First-principles data

WSSe (R3m), keeping the ReSSe lattice by DFT-r2SCAN -> calculated direct band gap 1.944 eV; vs measured: WSSe (alloy, P63/mmc): optical gap = 1.77 eV (1 layer, micro-photoluminescence peak)
Al2Sc2YN5 (R3m) by MS2 -> calculated direct band gap 1.613 eV
TiGeO4 (Pmmm), -2% axial strain in the [100] direction by DFT-HSE06 -> calculated direct band gap 3.081 eV
ordered Hf0.25Zr0.75Se2 (P-3m1), (0001) in-plane biaxial strain of +1% by PBE+D3(BJ) (remark: doubtful: the gap is so narrow that the bands may be crossed or inverted) -> calculated direct band gap 0.246 eV
YAl3In2N6 (P3m1), on the lattice of YAl3Ga2N6 by DFT-HSE06 -> calculated direct band gap 2.524 eV
GeSnO4 (Cmmm), -3% uniaxial strain along [010] by HSE06@PBE -> calculated direct band gap 2.923 eV
SnPbCSe (R3m) by r²SCAN+rVV10 -> calculated direct band gap 0.745 eV
Hf6S10TeSe, 2D slab, biaxial strain ε_∥ = +2% by DFT-HSE06 -> calculated direct band gap 1.657 eV